Computed values

HSE06 gives FePd$_3$Sb$_8$ in R-3 a theoretical bandgap of 0.00 eV.
r2SCAN gives CaTiO$_3$ in P2$_1$/c a ΔH$_f$ of -3.35 eV per atom. Experimentally, CaTiO3 (Pnma) has a formation enthalpy of -1661 kJ/mol (298 K, Kubaschewski's thermochemical tables).
r2SCAN predicts that Hf$_2$Ti$_5$In$_5$ in C2/m has a mean atomic volume of 19.7 Å^3/atom.
r2SCAN predicts that BaAl$_2$P$_2$ in P2$_1$/m has an energy separation between the two highest valence bands of 0.04 eV.
r2SCAN gives Pd2AgAu3In3 in P-62m a Re ε$_r$ at 633 nm wavelength of -12 and an ε$_2$ at 633 nm of 8.6.
r2SCAN+rVV10 predicts that CsMnZrS$_3$ in Cmcm has a mean Bader basin volume V$_{Bader}$ of Cs of 34.8 Å³, a mean Bader basin volume V$_{Bader}$ of Mn of 12.4 Å³, a mean Bader basin volume V$_{Bader}$ of Zr of 13.3 Å³ and a mean Bader basin volume V$_{Bader}$ of S of 28.9 Å³.
r2SCAN gives La2FeCo3 in Cm a mean atomic volume of 17.1 Å^3/atom.
r2SCAN+rVV10 predicts that Pb$_2$AuUS$_5$ in Cmc2$_1$ has a ΔH$_f$ of -0.87 eV per atom.
r2SCAN predicts that HfRhIrCu in Pmmm has an elastic constant C$_{44}$ of 126 GPa, an elastic constant C$_{55}$ of 128 GPa and an elastic constant C$_{66}$ of 116 GPa.
r2SCAN+rVV10 gives SrSb$_3$Se$_6$ in P2$_1$/m an elastic constant C$_{46}$ of 5.6 GPa.
r2SCAN gives Ce$_3$Pm$_4$YN$_8$ in R-3m an Y 4d PDOS per atom integrated over occupied states of 1.4, a DOS-weighted average of E − E$_F$ over occupied Y 4d states of -2.77 eV, a N 2p PDOS per atom integrated over occupied states of 4.0 and a DOS-weighted average of E − E$_F$ over occupied N 2p states of -2.79 eV.
r2SCAN shifted to the HSE06 gap gives YAcBi2O6 in R3 a RI at 589 nm (polarization ⊥ c) of 2.29 and a RI at 589 nm (along c) of 2.27.